According to r2SCAN+rVV10, Ti6ON2 (P42/mnm, #136) has an energy of formation of -1.7 eV/atom.

According to HSE06, Ba3Ga3Ge2TaO14 (P321, #150) has a theoretical least direct gap of 5.36 eV, a density of 5.74 g/cm³ and an energy above competing phases of -20 meV/atom.

As measured, Pd3Sn (Pm-3m) has a volume of 15.61 Å³/atom (diffraction). At the r2SCAN level, L12 Pd3Sn (Pm-3m) shows a volume of 16 Å³/atom.

According to r2SCAN, C_i in Pt5AgSi (P4/mmm, #123) has a binding energy of one added C atom of -1.70 eV, a volume that one added C atom takes up of 8.9 Å³ and a change of the cell's net moment with one C atom added of 0.00 μB.

At the r2SCAN+U level, Li24Mn3GeCl32 (I4/mmm, #139) shows a volume of 18 Å³/atom.

According to r2SCAN, CaPd3 (Pm-3m, #221) has an energy of formation of -0.5 eV/atom.

At the HSE06+D3 level, (NSF3)15(PSF3) (Cm, #8) shows a volume of 16 Å³/atom.

According to r2SCAN, a (321)-oriented surface of ordered V3Ge0.5Si0.5 (Pm-3, #200) has a surface energy of 2.6 J/m2.